DFT results

We ran rMS-RPBEl on C22H12S2 (P21) (at 2 GPa) and found that its hole mass (harmonic mean over directions) is 2.080 m_e. We ran HSE06 on Pb6SSe4Te (Cm, #8) (at 4.5 GPa) and found that its theoretical band gap is 0.60 eV. When IrRhNiAg (Cmm2, #35) is calculated with r2SCAN, the density of states within about 0.2 eV of the Fermi level is 1.028 states/eV per atom, the mean Fermi velocity is 3.681 10⁵ m/s, the spin polarisation near the Fermi level is -35.02 % and the largest spin moment on one atom is 0.910 μB. We ran LDA on C14H12F12I2N2 (P-1) (remark: doubtful) and found that its hole mass (harmonic mean over directions) is 3.304 m_e. We ran MACE-MPA-0 (machine-learned potential) on Sr4ZnCdSn4O2S12 (P-4, #81) and found that its lowest optical phonon at the zone centre (negative if imaginary) is 51.69 cm⁻¹. We ran r2SCAN on CaIn2SiO6 (Cc, #9) (at 6 GPa) and found that its theoretical band gap is 2.89 eV. We ran TPSS on VPt2Te6 (P-3m1, #164) and found that its net magnetic moment is 0.19 μB/atom. We ran LDA on PdPtOCl2 (C2/c) and found that its theoretical band gap is 0.62 eV. In the lab, unstrained PtS (P42/mmc) shows a volume of 18.36 Å³/atom (diffraction). We ran GFN1-xTB (tight binding) on PtS (P42/mmc, #131) (-0.75% biaxial strain in the (001) plane) (remark: doubtful: it relaxed to a cell whose proportions differ from the given one's by over 8%) and found that its volume is 18.5 Å³/atom. When Ag2Bi2O2SSe (P4mm, #99) is calculated with rev-vdW-DF2, the lowest optical phonon at the zone centre (negative if imaginary) is 29.00 cm⁻¹. We ran rev-vdW-DF2 on Mn2Cl2BrI (R3m) (-0.5% uniaxial strain along [0001]) and found that its theoretical band gap is 0.56 eV. We ran r2SCAN on In6WO12 (R-3, #148) (+1.5% biaxial strain in the (11-20) plane, other dimensions held) and found that its mean in-plane stress, positive in tension is 5.579 GPa. When CoPtPd2Si5 (P3m1, #156) (-3% uniaxial strain along [0001]) is calculated with HSEsol+SOC, the volume is 14.7 Å³/atom. When RhNi7 (Fm-3m, #225) is calculated with PET-OMat-S (machine-learned potential), the shear modulus (Hill average) is 95.20 GPa, the Young's modulus (Hill average) is 246.6 GPa, the elastic constant C11 is 279.5 GPa, the elastic constant C12 is 160.9 GPa, the elastic constant C44 is 130.7 GPa and the Poisson's ratio (Hill average) is 0.295. When Mg2LaTaO6 (R-3) (at 7.5 GPa) is calculated with HSE06, the onset of strong absorption (10 per μm) is 6.152 eV, the reflectance at 589 nm is 10.52 %, the refractive index at 589 nm is 1.960, the extinction coefficient at 589 nm is 0.000, the refractive index at 193 nm is 3.080 and the extinction coefficient at 193 nm is 0.701. We ran PBEsol on Ni3Ga (I4/mmm, #139) (+0.75% uniaxial strain along [110]) (remark: doubtful: the average over energy may be far from the value at the Fermi level itself, and can even change the other way) and found that its density of states within about 0.2 eV of the Fermi level is 1.290 states/eV per atom. We ran PBEsol+DMFT on Mg2Zr2Mn (I4/mmm, #139) (-3% uniaxial strain along [110], other dimensions held) and found that its largest lasting moment of a d shell in the paramagnet is 0.257 μB, its largest instantaneous moment of a d shell is 1.853 μB and its mass enhancement of the quasiparticles is 1.111. When Ru3Co2Ni5 (R-3m) is calculated with PBEsol, the density of states within about 0.2 eV of the Fermi level is 1.489 states/eV per atom, the spin polarisation near the Fermi level is -6.07 % and the largest spin moment on one atom is 1.053 μB. When Rb2KHg3Bi2 (R-3m, #166) (on the lattice of Rb2KAu3Bi2) is calculated with r2SCAN, the theoretical band gap is 0.00 eV. When WTiNb2O8 (Cm, #8) is calculated with PET-OMat-S (machine-learned potential), the bulk modulus is 150 GPa. We ran PBEsol on RuPd3Pt2Si3 (Amm2, #38) and found that its lowest optical phonon at the zone centre (negative if imaginary) is 53.37 cm⁻¹. When Li3Tl (Fm-3m) is measured, the volume is 18.55 Å³/atom (diffraction). When Li3Tl (Fm-3m, #225) is calculated with WC, the volume is 18.2 Å³/atom. We ran PET-OMAD-S (machine-learned potential) on Ba2Ag4InGe3 (P-4m2, #115) (on the lattice of Ba2Ag4InSn3) and found that its bulk modulus is 34 GPa. When LaSm3N4 (Pm-3m, #221) (-2.4% uniaxial strain along [110]) is calculated with PET-OMat-S (machine-learned potential), the volume is 16.7 Å³/atom.